Q: What does r²SCAN+rVV10 give for CaAu2F12 (P-4m2)?
A: The calculated minimum vertical gap between the valence and conduction bands is 2.18 eV and the calculated band gap with SOC is 2.08 eV.

Q: What does r²SCAN shifted to the HSE06 gap give for TcPO5 (C2/c)?
A: The refractive index along the b axis at 589 nm is 3.43, the refractive index at 589 nm at 6° to the c axis is 4.05 and the index of refraction at 589 nm approximately perpendicular to the bc-plane is 5.21.

Q: What does DFT (r2SCAN) give for Pd7 Sn3 (C2/m, no. 12)?
A: The plasma energy ħω_p is 4.72 eV, the RMS Fermi velocity is 5.49 ×10⁵ m/s, the bulk resistivity × electron mean free path is 13.4 ×10⁻¹⁶ Ω m², the lowest Drude plasma frequency is 4.01 eV, the ħω_p (max) is 5.45 eV and the ρλ along the most favorable axis is 11.1 ×10⁻¹⁶ Ω m².

Task: estimate the r²SCAN+U+rVV10 result for Br7 Cr3 Te1 (P3m1, no. 156).
Answer: chromium 3d occupation number per atom 4.6, band center ε_3d − E_VBM of occupied Cr states -2.15 eV, tellurium 5s occupation number per atom 1.8, band center ε_5s − E_VBM of occupied Te states -10.02 eV, tellurium 5p occupation number per atom 4.2 and band center ε_5p − E_VBM of occupied Te states -1.37 eV

Task: estimate the hybrid DFT (HSE06) result for In3 K3 O8 Pt1 (R-3m, no. 166).
Answer: calculated minimum vertical gap between the valence and conduction bands 3.72 eV, calculated band gap with SOC 3.47 eV and calculated smallest same-k valence-to-conduction gap with SOC 3.57 eV

Task: estimate the r²SCAN+rVV10 result for C17H11N2O4Re (P-1, no. 2).
Answer: average volume per atom 11 A^3/atom

Task: estimate the DFT (r2SCAN) result for Cr3 Pt5 (Cmmm, no. 65).
Answer: Cr 3d contribution to N(EF) in states per eV per Cr atom 0.94 and Pt 5d contribution to N(EF) in states per eV per Pt atom 0.67

Task: estimate the DFT (r2SCAN) result for LiBa4W2N7 (P2/c).
Answer: 46 component of the elastic stiffness tensor in Voigt notation 1.5 GPa

Task: estimate the r²SCAN+rVV10 result for Er1 Te6 Tl3 Tm2 (C2/m, no. 12).
Answer: shortest Tm–Te bond length 3.04 Å, shortest Er–Te bond length 3.05 Å and shortest Tl–Te bond length 3.42 Å

Q: What does DFT (r2SCAN) give for D022 TiAl3?
A: The shear elastic modulus is 97.5 GPa, the Young's modulus is 228 GPa, the Poisson's coefficient ν is 0.17, the D_calc is 3.42 g/cm^3, the bulk modulus is 116 GPa and the universal anisotropy is 0.44.
When it is measured, the shear modulus is 93 GPa (tI8, polycrystal, average of single-crystal constants), the Young's modulus is 215.7 GPa (D0_22), the Poisson's ratio is 0.16 (single crystal), the density is 3.35 g/cm³ and the bulk modulus is 97 GPa (ultrasonic pulse echo).

Q: What does r²SCAN+rVV10 give for RuOBrCl (Imm2)?
A: The net spin moment is 0.0 Bohr magnetons per atom.

Q: What does r²SCAN+rVV10 give for As1 K1 Sr1 (Pnma, no. 62)?
A: The average QTAIM atomic volume of K is 23.9 Å^3, the average QTAIM atomic volume of Sr is 22.7 Å^3 and the average QTAIM atomic volume of As is 53.5 Å^3.